{"formula": "HfTi2InC", "sg": "P4/mmm, #123", "xc": "DFT-LDA", "volume [Å³ per atom]": 15.5}
{"formula": "ZnIn", "sg": "P6_3/mmc, #194", "xc": "SCAN+rVV10", "volume [Å³ per atom]": 20.3}
{"formula": "HZnOF", "sg": "Pnma, #62", "xc": "AM05", "volume [Å³ per atom]": 9.4, "experimental value": "volume = 9.38 Å³/atom (diffraction)"}
{"formula": "Ag4Cl3Br", "sg": "I-42m", "case": "+0.75% uniaxial strain along [001]", "xc": "MACE-MPA-0 (machine-learned potential)", "volume [Å³ per atom]": 29.0}
{"formula": "NiNbTe", "sg": "P3m1, #156", "xc": "rVV10", "volume [Å³ per atom]": 19.3}
{"formula": "Ti3Si", "sg": "Pm-3n, #223", "xc": "OFR2", "volume [Å³ per atom]": 15.3}
{"formula": "Hf3TaAl2C2", "sg": "P3m1, #156", "xc": "SOGGA", "volume [Å³ per atom]": 15.5}
{"formula": "Cs5H3F2", "sg": "C2/m", "case": "-2.4% biaxial strain in the (001) plane", "xc": "PET-MAD-S 1.6 (machine-learned potential)", "volume [Å³ per atom]": 28.8}
{"formula": "GaB4As3PSb", "sg": "P1", "case": "-2.4% uniaxial strain along [100]", "xc": "SG4", "volume [Å³ per atom]": 15.2}
{"formula": "LuOH", "sg": "R-3m, #166", "xc": "r²SCAN", "volume [Å³ per atom]": 11.7}
{"formula": "monoclinic tungstia", "sg": "P2_1/c, #14", "xc": "GGA-PBEsol", "volume [Å³ per atom]": 13.7, "experimental value": "volume = 13.24 Å³/atom (diffraction)"}
{"formula": "PtSn3S7Se", "sg": "R3m", "xc": "r²SCAN", "volume [Å³ per atom]": 23.5}